As measured, Ti3Sb (Pm-3n) has a Debye temperature of 251 K (polycrystal, calorimetric, T³ term of the low-temperature heat capacity). When A15 Ti₃Sb is calculated with DFT (PBEsol), the ν_VRH is 0.399, the v_L (polycrystal) is 5.097 km/s, the transverse sound velocity v_t of the polycrystalline aggregate is 2.089 km/s and the elastic-constant Debye temperature T_D is 273.2 K.

When half-Heusler CdLiAs is calculated with DFT (PBEsol), the ν_VRH is 0.245, the v_L (polycrystal) is 4.256 km/s, the transverse sound velocity v_t of the polycrystalline aggregate is 2.473 km/s and the elastic-constant Debye temperature T_D is 299.7 K.

When β-Li₃Sb is calculated with DFT (PBEsol), the ν_VRH is 0.178.

When YNiSb (F-43m) is calculated with PET-OMAD-S (machine-learned potential), the ν_VRH is 0.249, the v_L (polycrystal) is 4.896 km/s, the transverse sound velocity v_t of the polycrystalline aggregate is 2.829 km/s and the elastic-constant Debye temperature T_D is 341.3 K.

When Rh2Sr (Fd-3m) is measured, the Debye temperature is 250 K (cubic Laves phase C15 (MgCu2 type), ceramic, calorimetric, specific heat). When Rh₂Sr (Fd3̄m, #227) is calculated with DFT (PBEsol), the ν_VRH is 0.340, the v_L (polycrystal) is 4.587 km/s, the transverse sound velocity v_t of the polycrystalline aggregate is 2.259 km/s and the elastic-constant Debye temperature T_D is 285.6 K.

Measurements on NaI (Fm-3m) find a Poisson's ratio of 0.28 (single crystal, 300 K, isotropic average of handbook single-crystal elastic constants), a longitudinal speed of sound of 2.731 km/s (NaCl structure, polycrystal, derived from elastic constants and density, VRH average), a transverse speed of sound of 1.518 km/s (NaCl structure, polycrystal, derived from elastic constants and density, VRH average) and a Debye temperature of 167 K (NaCl structure, 298 K, from elastic constants, from room-temperature elastic constants). We ran DFT (PBEsol) on B1 NaI and found that its ν_VRH is 0.273, its v_L (polycrystal) is 2.783 km/s, its transverse sound velocity v_t of the polycrystalline aggregate is 1.555 km/s and its elastic-constant Debye temperature T_D is 160.9 K.

As measured, AgBr (Fm-3m) at ambient pressure has a Poisson's ratio of 0.399. When rock-salt AgBr (P = 6 GPa) is calculated with DFT (PBEsol), the ν_VRH is 0.430.

When B1 SrS is calculated with DFT-LDA, the ν_VRH is 0.238, the v_L (polycrystal) is 5.285 km/s, the transverse sound velocity v_t of the polycrystalline aggregate is 3.097 km/s and the elastic-constant Debye temperature T_D is 346.3 K.

When ScAl3 (Pm-3m) is measured, the Poisson's ratio is 0.201. When L12 ScAl3 (Pm-3m) is calculated with DFT (PBEsol), the ν_VRH is 0.184, the v_L (polycrystal) is 7.830 km/s, the transverse sound velocity v_t of the polycrystalline aggregate is 4.871 km/s and the elastic-constant Debye temperature T_D is 623.0 K.

In the lab, LiBr (Fm-3m) shows a Poisson's ratio of 0.256 (298 K, isotropic value quoted from compiled elastic data), a longitudinal speed of sound of 3.613 km/s (rock salt, 300 K, Hill average of single-crystal elastic constants, ultrasonic pulse), a transverse speed of sound of 2.07 km/s (at 298 K) and a Debye temperature of 340 K. When rock-salt LiBr is calculated with DFT (PBEsol), the ν_VRH is 0.230, the v_L (polycrystal) is 3.861 km/s, the transverse sound velocity v_t of the polycrystalline aggregate is 2.287 km/s and the elastic-constant Debye temperature T_D is 278.8 K.

Experimentally, SnBaO3 (Pm-3m) at ambient pressure has a Poisson's ratio of 0.221 (polycrystal, 95% dense, ultrasonic pulse-echo) and a longitudinal speed of sound of 6.373 km/s (polycrystal, 95% dense, ultrasonic pulse-echo). Experimentally, SnBaO3 (cubic, Pm-3m) has a transverse speed of sound of 3333 m/s (single crystal, 298 K, flux-grown). Experimentally, SnBaO3 (cubic, Pm-3m) at ambient pressure has a Debye temperature of 522 K (ceramic, from elastic constants, about 95% dense, ultrasonic pulse-echo). When cubic SnBaO₃ (P = 20 GPa) is calculated with DFT (PBE), the ν_VRH is 0.276, the v_L (polycrystal) is 7.090 km/s, the transverse sound velocity v_t of the polycrystalline aggregate is 3.942 km/s and the elastic-constant Debye temperature T_D is 555.2 K.

When ScN (Fm-3m) is measured, the Debye temperature is 721 K. When rock-salt ScN (Fm3̄m, #225) is calculated with PET-OMAD-S (machine-learned potential), the ν_VRH is 0.170, the v_L (polycrystal) is 9.634 km/s, the transverse sound velocity v_t of the polycrystalline aggregate is 6.075 km/s and the elastic-constant Debye temperature T_D is 891.4 K.

In the lab, GaAs (F-43m) at ambient pressure shows a longitudinal speed of sound of 5.12 km/s, a transverse speed of sound of 3.35 km/s (300 K) and a Debye temperature of 344 K (0 K). In the lab, GaAs (sphalerite, F-43m) at ambient pressure shows a Poisson's ratio of 0.29. We ran DFT (PBEsol) on zinc-blende GaAs (F-43m) (at 2 GPa) and found that its ν_VRH is 0.264, its v_L (polycrystal) is 5.027 km/s, its transverse sound velocity v_t of the polycrystalline aggregate is 2.845 km/s and its elastic-constant Debye temperature T_D is 335.7 K.

When MoNbN₂ (Imm2, #44) is calculated with DFT (PBEsol), the ν_VRH is 0.248, the v_L (polycrystal) is 8.588 km/s, the transverse sound velocity v_t of the polycrystalline aggregate is 4.973 km/s and the elastic-constant Debye temperature T_D is 756.3 K.

When PtAl₃ (Pm3̄n, #223) is calculated with DFT (PBEsol), the ν_VRH is 0.341, the v_L (polycrystal) is 5.160 km/s, the transverse sound velocity v_t of the polycrystalline aggregate is 2.533 km/s and the elastic-constant Debye temperature T_D is 343.0 K.

In experiments on CsBr (CsCl structure, Pm-3m), the Poisson's ratio is 0.259 (300 K, Hill average of single-crystal constants, ultrasonic pulse) and the Debye temperature is 149.5 K (from elastic constants, near 0 K). In experiments on CsBr (CsCl type, Pm-3m), the longitudinal speed of sound is 2.491 km/s (single crystal, 286 K, Hill average of single-crystal constants, ultrasonic pulse) and the transverse speed of sound is 1.413 km/s (single crystal, 286 K, Hill average of single-crystal constants, ultrasonic pulse). We ran PET-OMAD-S (machine-learned potential) on rock-salt CsBr and found that its ν_VRH is 0.302, its v_L (polycrystal) is 2.259 km/s, its transverse sound velocity v_t of the polycrystalline aggregate is 1.204 km/s and its elastic-constant Debye temperature T_D is 111.4 K.

When NaCl-type SrSe (+1.5% [001] uniaxial strain) is calculated with DFT (PBEsol), the ν_VRH is 0.230, the v_L (polycrystal) is 4.205 km/s, the transverse sound velocity v_t of the polycrystalline aggregate is 2.491 km/s and the elastic-constant Debye temperature T_D is 264.2 K.

As measured, unstrained MgO (Fm-3m) has a Poisson's ratio of 0.18 (298 K), a transverse speed of sound of 6.05 km/s (298 K) and a Debye temperature of 946 K (calorimetric, low-temperature limit). As measured, unstrained MgO (rock salt, Fm-3m) has a longitudinal speed of sound of 9.708 km/s (298 K, Hill average from single-crystal constants, ultrasonic pulse). We ran DFT (PBEsol) on periclase (MgO) (shear strain of +4.5% between the [001] and [110] directions) and found that its ν_VRH is 0.188, its v_L (polycrystal) is 9.515 km/s, its transverse sound velocity v_t of the polycrystalline aggregate is 5.899 km/s and its elastic-constant Debye temperature T_D is 918.7 K.

When Heusler InAu₂Hf is calculated with DFT (PBEsol), the ν_VRH is 0.404.

Measurements on HgTe (F-43m) find a Poisson's ratio of 0.344 (isotropic average of measured elastic constants), a longitudinal speed of sound of 2.76 km/s (298 K) and a Debye temperature of 143 K (zincblende, T → 0 limit, from elastic constants, ultrasonic pulse superposition). We ran PET-OMAD-S (machine-learned potential) on zinc-blende HgTe and found that its ν_VRH is 0.392, its v_L (polycrystal) is 2.499 km/s, its transverse sound velocity v_t of the polycrystalline aggregate is 1.054 km/s and its elastic-constant Debye temperature T_D is 108.8 K.

When rock-salt CaTe (Fm-3m) is calculated with DFT (PBEsol), the ν_VRH is 0.241, the v_L (polycrystal) is 4.085 km/s, the transverse sound velocity v_t of the polycrystalline aggregate is 2.385 km/s and the elastic-constant Debye temperature T_D is 250.1 K.

Experiment gives GaP (F-43m) a Poisson's ratio of 0.307 (zincblende), a longitudinal speed of sound of 6.3 km/s, a transverse speed of sound of 3.75 km/s and a Debye temperature of 468 K (zincblende). We ran PET-OMAD-S (machine-learned potential) on zinc-blende GaP (F-43m) and found that its ν_VRH is 0.260, its v_L (polycrystal) is 5.761 km/s, its transverse sound velocity v_t of the polycrystalline aggregate is 3.281 km/s and its elastic-constant Debye temperature T_D is 399.3 K.

Experiment gives InP (F-43m) a longitudinal speed of sound of 5.16 km/s. Experiment gives InP (zincblende, F-43m) a Poisson's ratio of 0.369 (300 K, stress and strain within {111} plane; derived from measured elastic constants, ultrasonic wave velocity), a transverse speed of sound of 3.1 km/s (300 K) and a Debye temperature of 321 K (300 K). When rock-salt InP (Fm3̄m, #225) is calculated with DFT (PBEsol), the ν_VRH is 0.302, the v_L (polycrystal) is 4.798 km/s, the transverse sound velocity v_t of the polycrystalline aggregate is 2.555 km/s and the elastic-constant Debye temperature T_D is 311.4 K.

When VWC₂ (Pmm2, #25) is calculated with DFT (PBEsol), the ν_VRH is 0.254, the v_L (polycrystal) is 7.455 km/s, the transverse sound velocity v_t of the polycrystalline aggregate is 4.280 km/s and the elastic-constant Debye temperature T_D is 664.0 K.